How well do first-principles methods describe K2RuO3(OH)2 (P212121)?

Volume. Calculations give 14 Å³/atom with r²SCAN. In the lab it is 14.28 Å³/atom (diffraction).